Formula  Space group  Case  Functional  Remark  top zone-centre optical mode [cm-1]  measured
TaVSiC3  P3m1  -  HSE  without LO-TO splitting  783  -
TaNbPt2Au8  C2/m  on the lattice of TaNbPt2Pd8  r²SCAN  without LO-TO splitting  241  -
AuCaHg<sub>3</sub>  I4mm  in the unit cell of CaAuZn<sub>3</sub>  GGA-PBEsol  without LO-TO splitting  268  -
NbZn2Ga  P4/mmm  -0.75% uniaxial strain along [100]  r²SCAN  without LO-TO splitting  255  -
AuBa<sub>2</sub>Zn  P3m1  -  MACE-MPA-0 (machine-learned potential)  without LO-TO splitting  119  -
F<sub>6</sub>FeMg  R-3  -  PET-OMat-S (machine-learned potential)  without LO-TO splitting  526  -
Ga<sub>2</sub>HgSe<sub>2</sub>Te<sub>2</sub>  C2  -  LDA  without LO-TO splitting  242  -
BaCuRh<sub>2</sub>  R-3m  -  PET-OMAD-S (machine-learned potential)  without LO-TO splitting  237  -
AgTi<sub>2</sub>  I4/mmm  +1% axial strain in the [100] direction  r²SCAN  without LO-TO splitting  296  -
CuNbTi<sub>2</sub>  Fm-3m  -  SevenNet-0 (machine-learned potential)  without LO-TO splitting  159  -
Cl<sub>8</sub>InK<sub>2</sub>Tl  I-4  -  r²SCAN  without LO-TO splitting  314  -
CdPb<sub>3</sub>Se<sub>4</sub>  C2/m  -  LDA  without LO-TO splitting  153  -
magnesium sulfide  F-43m  -  GGA-PBEsol  without LO-TO splitting  334  MgS (Fm-3m): highest zone-centre phonon = 240 cm⁻¹ (infrared spectroscopy)
L12 MnPt<sub>3</sub>  -  under biaxial strain of -1% in the (111) plane  r²SCAN  without LO-TO splitting  217  -
rhombohedral antimony telluride  -  +1.2% [11-20]/[0001] shear strain  rVV10  without LO-TO splitting  155  unstrained Sb2Te3 (R-3m): highest zone-centre phonon = 166.4 cm⁻¹ (Raman)
Bi<sub>2</sub>Cs<sub>2</sub>O<sub>5</sub>  P1  -1.5% axial strain in the [100] direction  GGA-PBEsol  without LO-TO splitting  541  -
AlCu<sub>2</sub>Ti  Fm-3m  under biaxial strain of -0.8% in the (001) plane  EAM (force field)  without LO-TO splitting  246  -
GePbSi<sub>2</sub>Sn<sub>4</sub>  Cm  under biaxial strain of +3% in the (001) plane  LDA  without LO-TO splitting  349  -
ordered In<sub>0.5</sub>Al<sub>0.25</sub>Ga<sub>0.25</sub>S  P1  in the unit cell of In<sub>2</sub>AlGaSe<sub>4</sub>  PET-OMat-S (machine-learned potential)  without LO-TO splitting  429  -
ZnHg3Se4  R3m  -  GGA-PBEsol  without LO-TO splitting  213  -
AgBiSe<sub>3</sub>Sr  Cmcm  -  MACE-MPA-0 (machine-learned potential)  without LO-TO splitting  154  -
Ca<sub>4</sub>Ga<sub>6</sub>O<sub>13</sub>  I-43m  -  MACE-MPA-0 (machine-learned potential)  without LO-TO splitting  685  -
Cl<sub>2</sub>ILi  P6<sub>3</sub>/mmc  -  r2SCAN+D3(BJ)-ATM  without LO-TO splitting  305  -
AgCa<sub>2</sub>GaSe<sub>4</sub>  I-42m  -  GGA-PBEsol  without LO-TO splitting  228  -
F<sub>6</sub>InKNaRb  F-43m  -  SevenNet-l3i5 (machine-learned potential)  without LO-TO splitting  485  -
vanadium pentasulfide  P2<sub>1</sub>/m  -  rVV10  without LO-TO splitting  531  -
CaO<sub>4</sub>Os  I4<sub>1</sub>/a  -  SevenNet-0 (machine-learned potential)  without LO-TO splitting  871  -
BaLaP<sub>2</sub>Pd<sub>2</sub>  P-3m1  6 GPa  GGA-PBEsol  without LO-TO splitting  324  -
PtSbZn  F-43m  -  HSE  without LO-TO splitting  150  -
ordered AlP<sub>0.5</sub>As<sub>0.5</sub>  Pmc2<sub>1</sub>  +1.5% axial strain in the [100] direction  r²SCAN  without LO-TO splitting  425  -
AgCo<sub>2</sub>Zr<sub>2</sub>  Immm  under biaxial strain of +0.75% in the (001) plane  r²SCAN  without LO-TO splitting  300  -
Cl<sub>2</sub>Cs<sub>2</sub>F<sub>4</sub>Ti  C2/m  under biaxial strain of +0.8% in the (001) plane  GGA-PBEsol  without LO-TO splitting  586  -